Simulation summary

| compound | symmetry | case | observed | method | remark | result |
|---|---|---|---|---|---|---|
| palladium | - | - | longitudinal speed of sound 4.64 km/s (cubic, 0 K), transverse speed of sound 2.005 km/s (cubic, 0 K), Debye temperature 273 K | EAM (force field) | - | longitudinal speed of sound in a polycrystal 4.659 km/s; transverse speed of sound in a polycrystal 2.028 km/s; elastic Debye temperature 278.2 K |
| SnSi2O6 | C222 | +4.5% biaxial strain in the (001) plane, other dimensions held | - | PET-OMat-S (machine-learned potential) | - | energy relative to the unstrained cell 38.51 meV/atom; mean in-plane stress, positive in tension 7.954 GPa |
| strontium gallium tantalate | I4/m, no. 87 | - | - | DFT (LDA) | - | computed band gap 4.0 eV |
| rock-salt indium monoarsenide | - | - | InAs (F-43m): highest zone-centre phonon 214.8 cm⁻¹ | DFT-PBEsol | without LO-TO splitting | highest zone-center phonon 124 cm⁻¹ |
| HfZrO4 | R-3m | - | - | DFT (r2SCAN) | - | hole mass (harmonic mean over directions) 0.710 m_e |
| WGeSi | I4mm, no. 107 | - | - | DFT-PBE | without LO-TO splitting | highest zone-center phonon 354 cm⁻¹ |
| double perovskite MgPb2TeO6 | Fm-3m, no. 225 | - | - | DFT-PBEsol | - | computed smallest direct gap 2.201 eV |
| LaY | P6_3/mmc, no. 194 | under an applied pressure of 4 GPa | - | DFT (LDA) | - | density 6.587 g/cm³; mean distance to the nearest neighbour 3.429 Å; shortest distance from Y to another atom 3.429 Å |
| CrAl5 | P6_322, no. 182 | -1.5% isotropic strain within the (0001) plane | - | SCAN | - | density of states within about 0.4 eV of the Fermi level 0.283 states/eV per atom |
| AsMnSe3 | C2/m, no. 12 | - | - | rev-vdW-DF2 | - | mean distance from the As site to its 5 nearest neighbours 2.760 Å |
| Fe2Co2PtNi | P4mm | - | - | SCAN | - | largest spin moment on one atom 3.038 μB |
| TaWCN | P3m1, no. 156 | - | - | DFT (LDA) | - | density of states within about 0.4 eV of the Fermi level 0.279 states/eV per atom |
| PbSi7C8 | R3m, no. 160 | +1% isotropic strain within the (0001) plane | - | PET-OMat-S (machine-learned potential) | - | volume 12 Å³ per atom |
| Mg2ZnO3 | I4/mmm, no. 139 | +0.75% isotropic strain within the (001) plane | - | hybrid DFT (HSE06) | - | computed band gap 4.2 eV |
| hafnium titanate | P2_1/m, no. 11 | +2.4% isotropic strain within the (010) plane | - | hybrid DFT (HSE06) | - | computed smallest direct gap 4.998 eV |
| Ag3AsSe3 | R3c, no. 161 | - | - | DFT-PBEsol | - | electron effective mass 0.38 electron masses |